Pb2SeTe (P4/nmm) was studied in DFT-LDA, where its formation energy equals -0.5 eV per atom. Within PET-OMAD-S (machine-learned potential), Ga2Al2As3P (Cmm2) is found to have a formation energy of -0.4 eV per atom. AlB2As2Sb (P3m1) was studied in r2SCAN meta-GGA, where its highest Γ-point phonon frequency of the simulation cell equals 625.7 1/cm. Within WC, MgGeP2O8 (C2/m) (remark: doubtful: it includes the strain energy of another functional's geometry) is found to have a formation energy of -2.2 eV per atom. Within r2SCAN+D3(BJ), ThSe2Cl2 (C2/m) (biaxial ε∥ = +3%, (001) plane) is found to have an a-axis lattice constant of 7.153 Å, a b of 13.75 Å, a lattice constant c of 6.718 Å, a crystallographic density Dx of 4.988 g/cm3, a mean nearest-neighbour (NN) spacing of 2.630 Å and a min. Cl–1NN distance of 2.808 Å. Hf2Ti2Al3 (P6/mmm) was studied in r2SCAN+SOC, where its near-Fermi-level density of states (DOS, window half-width ≈ 0.4 eV) equals 0.545 states/eV per atom. When PdCoO2 (R-3m) is measured, a = 2.83, c = 17.745 Å (3R delafossite, powder X-ray diffraction). Within r2SCAN meta-GGA, delafossite PdCoO2 is found to have an a-axis lattice constant of 2.826 Å, a lattice constant c of 17.75 Å, a crystallographic density Dx of 8.006 g/cm3 and a mean nearest-neighbour (NN) spacing of 1.919 Å. Within HSE06 hybrid DFT, YGe3 (Pm-3m) (remark: without LO-TO splitting) is found to have a highest-frequency Γ mode without LO–TO splitting of 199 1/cm. Au2CdSiSeS2Te (Cm) was studied in DFT-LDA (remark: doubtful: it relaxed to a cell whose proportions differ from the given one's by over 8%), where its mixing energy relative to Au2CdSiS3Te and Au2CdSiSe3Te in the Cm structure equals 2.520 meV per atom. Within PET-OMAD-S (machine-learned potential), Ti3CoIr2Al6 (Cmmm) (external pressure of 5 GPa) (remark: without LO-TO splitting) is found to have a highest-frequency Γ mode without LO–TO splitting of 372 1/cm. Within PET-OMAD-S (machine-learned potential), HfNiP (P-6m2) (+1.2% biaxial strain in the (0001) plane) is found to have an average volume per atom of 14 A^3/atom. Ta2W3Mo (Amm2) was studied in DFT (PBEsol), where its near-Fermi-level density of states (DOS, window half-width ≈ 0.4 eV) equals 0.459 states/eV per atom, its Hill-averaged shear modulus GH equals 123.3 GPa, its Young's modulus (Voigt–Reuss–Hill average) equals 322.2 GPa, its highest Γ-point phonon frequency of the simulation cell equals 239.0 1/cm, its mixing energy relative to W5Mo and Ta5Mo in the Cmmm structure equals -92.36 meV per atom and its Poisson's ratio (Voigt–Reuss–Hill average) equals 0.306.